DFT results

Formula & Symmetry & System & Functional & Remark & Result & expt. \\
\hline
Bi1 Cl4 Sb3 Se4 & Cm, no. 8 & - & LDA & - & effective mass of electrons 0.26 m₀ & - \\
C4 Cu1 N6 & P4$_2$/mnm, no. 136 & - & vdW-DF-cx & - & largest local magnetic moment (spin contribution) 0.621 μB & C4 Cu1 N6 (Pnnm): ordered moment = 1.05 μB (powder, for Cu) \\
β′-MoO$_3$ & P2$_1$/c, no. 14 & $\mathrm{P_{Mo}}$ center (4-fold site), sublattice concentration 1/8 & DD-r²SCANH & doubtful & computed largest E$_g$ near the Fermi energy 2.474 eV & undoped MoO3 (orthorhombic alpha-MoO3, Pnma): band gap = 3.2 eV \\
Bi2 Pd1 Pt1 & P$\bar{3}$m1, no. 164 & - & PBEsol & - & average DOS within approximately ±0.4 eV of the Fermi level 0.471 states/eV per atom & - \\
Co3 Hf2 Sc2 & R$\bar{3}$m, no. 166 & - & r²SCAN+rVV10 & - & heat of formation -0.20 eV/atom & - \\
Ge2 Ni2 Pd1 W1 & P4mm, no. 99 & - & r²SCAN+rVV10 & - & average DOS within approximately ±0.4 eV of the Fermi level 0.663 states/eV per atom & - \\
perovskite CaSnO$_3$ & - & $\mathrm{Nb_{Sn}}$ center, sublattice concentration 1/8 & HSE06 & doubtful: it includes the strain energy of another functional's geometry & substitution energy -2.29 eV & - \\
MgIrP & P-62m & - & SCAN & doubtful: it includes the strain energy of another functional's geometry & heat of formation -0.70 eV/atom & - \\
C3 Mo2 Sc2 & C2/m, no. 12 & - & LDA & doubtful: it includes the strain energy of another functional's geometry & heat of formation -0.55 eV/atom & - \\
Hf1 Mn2 Nb1 & Fm$\bar{3}$m, no. 225 & - & SevenNet-0 (machine-learned potential) & - & heat of formation -0.15 eV/atom & - \\
Ir & I4/mmm, no. 139 & $\mathrm{As_{Ir}}$ center, sublattice concentration 1/36 & PBEsol & - & substitution energy 1.29 eV & - \\
Au2 Ba1 Bi1 In1 (100) surface & I$\bar{4}$m2, no. 119 & t$_{film}$ = 7.0 Å & HISS+SOC & - & E$_{vac}$ − E$_F$ 3.74 eV & - \\
Mo1 Pt3 & Pmmm, no. 47 & $\mathrm{Ni_{Pt}}$ center (next to 4 Mo and 8 Pt), doped with 16.7% nickel & HSE03 & - & average DOS within approximately ±0.4 eV of the Fermi level 0.623 states/eV per atom & - \\
Au1 Ba2 N1 (11$\bar{2}$0) surface & R3m, no. 160 & t$_{film}$ = 6.0 Å & BEEF-vdW & doubtful: it includes the strain energy of another functional's geometry & surface energy σ 0.51 J/m2 & - \\
Ta4 W5 (10$\bar{1}$0) surface & P$\bar{3}$m1, no. 164 & t$_{film}$ = 3.9 Å & r2SCAN & doubtful & average DOS within approximately ±0.2 eV of the Fermi level 1.066 states/eV per atom & - \\
Fe2 Ru1 Zr3 & P4/mmm, no. 123 & neutral $\mathrm{v_{Zr}}$ center (14-fold site), supercell of 24 atoms & PBEsol & - & total spin magnetic moment of the cell 0.000 μB; largest local magnetic moment (spin contribution) 0.000 μB & - \\